DFT results

Q: What does GGA-PBEsol give for A15 V$_{3}$Au (-2.4% biaxial strain in the (001) plane)?
A: The volume is 13.5 Å³ per atom.
In experiments on unstrained V3Au (Pm-3m), the volume is 15.57 Å³/atom (diffraction).

Q: What does PET-OMat-S (machine-learned potential) give for ordered Hf$_{0.5}$Zr$_{1.5}$Pd (P4mm)?
A: The volume is 20.0 Å³ per atom.

Task: estimate the GGA-PBEsol result for CsLiCdO$_{2}$ (C2/m).
Answer: volume 17.0 Å³ per atom

Q: What does DFT-LDA give for Sr$_{3}$Au$_{2}$Mg$_{2}$P$_{4}$ (P$\bar{3}$m1)?
A: The volume is 22.0 Å³ per atom.

Task: estimate the rVV10 result for GeSe$_{2}$ (I$\bar{4}$2d) (remark: doubtful: it relaxed to a cell whose proportions differ from the given one's by over 8%).
Answer: volume 27.9 Å³ per atom

Q: What does HSE give for TaIrCoNi (I-4m2)?
A: The volume is 13.5 Å³ per atom.

Q: What does GGA-PBEsol give for InAl$_{7}$N$_{5}$AsP$_{2}$ (Pm)?
A: The volume is 14.4 Å³ per atom.

Q: What does rigid-ion Morse (force field) give for ordered Mg$_{0.5}$Zn$_{0.5}$O (R$\bar{3}$m)?
A: The volume is 9.3 Å³ per atom.

Q: What does Stillinger-Weber (force field) give for CdS (C2) (remark: doubtful)?
A: The volume is 24.3 Å³ per atom.
As measured, CdS (F-43m) has a volume of 24.81 Å³/atom (diffraction).

Q: What does MS-PBEl give for NbW$_{2}$MoB$_{4}$ (Amm2)?
A: The volume is 10.6 Å³ per atom.

Task: estimate the BLYP result for TaRhNi4 (F-43m) (+0.75% biaxial strain in the (001) plane).
Answer: volume 13.0 Å³ per atom

Q: What does PET-OMAD-S+D3(BJ) (machine-learned potential) give for ScAs$_{3}$Se$_{4}$Te$_{2}$ (Cm)?
A: The volume is 23.1 Å³ per atom.

Q: What does PET-MAD-S 1.6 (machine-learned potential) give for VAu (Pmma)?
A: The volume is 15.1 Å³ per atom.

Task: estimate the r²SCAN result for Fe$_{9}$SnSi$_{2}$ (Immm) (remark: doubtful).
Answer: volume 12.1 Å³ per atom

Q: What does PET-OMat-S (machine-learned potential) give for hexagonal Mn3Ge (P63/mmc) (+2.4% biaxial strain in the (0001) plane)?
A: The volume is 12.4 Å³ per atom.

Q: What does r2SCANh+SOC give for Cd$_{2}$HgSe$_{2}$S (Cm)?
A: The volume is 27.6 Å³ per atom.

Task: estimate the r2SCAN+rVV10 result for LiTlO (R$\bar{3}$m).
Answer: volume 15.1 Å³ per atom

Q: What does rVV10 give for Ag2TeBr6 (R-3)?
A: The volume is 29.6 Å³ per atom.

Task: estimate the vdW-DF2 result for Ca$_{2}$AuCuP$_{2}$ (P$\bar{6}$m2).
Answer: volume 21.5 Å³ per atom

Q: What does PET-MAD-S 1.6 (machine-learned potential) give for MgHfN$_{2}$ (R$\bar{3}$m)?
A: The volume is 11.2 Å³ per atom.

Q: What does HSE give for CaCuF$_{6}$ (R$\bar{3}$) (-1.6% biaxial strain in the (0001) plane)?
A: The volume is 13.7 Å³ per atom.

Q: What does GGA-PBEsol give for Ga2Sb (P63/mmc) (+1.2% uniaxial strain along [0001])?
A: The volume is 21.4 Å³ per atom.

Task: estimate the r²SCAN result for Ru$_{2}$IrNi$_{2}$Al$_{5}$ (P4mm) (-1.5% uniaxial strain along [100]).
Answer: volume 12.6 Å³ per atom

Q: What does optB88-vdW give for TiV$_{4}$W (F$\bar{4}$3m)?
A: The volume is 14.3 Å³ per atom.

Q: What does SOGGA give for ordered CdS$_{0.2}$Se$_{0.8}$ (I$\bar{4}$m2)?
A: The volume is 27.2 Å³ per atom.

Q: What does DFT-LDA give for Ta$_{2}$Os (P$\bar{3}$m1)?
A: The volume is 16.0 Å³ per atom.

Q: What does PET-MAD-S 1.6 (machine-learned potential) give for MgAg$_{2}$SiS$_{4}$ (I$\bar{4}$)?
A: The volume is 21.7 Å³ per atom.

Task: estimate the HSE result for TaWRu$_{4}$Rh$_{2}$ (C2/m).
Answer: volume 14.1 Å³ per atom

Q: What does HSE12s give for CaZrIr$_{2}$Al (I$\bar{4}$m2)?
A: The volume is 20.1 Å³ per atom.

Task: estimate the PBEsol+D3(BJ) result for CsIO$_{3}$ (Pmn2$_{1}$).
Answer: volume 18.4 Å³ per atom
Measurements on CsIO3 (R3m) find a volume of 20.37 Å³/atom (296 K, diffraction).

Task: estimate the GAM result for Mg3Au4Zn (P4/mmm).
Answer: volume 18.3 Å³ per atom

Q: What does r²SCAN give for Sr$_{2}$SiO$_{4}$ (P2$_{1}$/m)?
A: The volume is 14.8 Å³ per atom.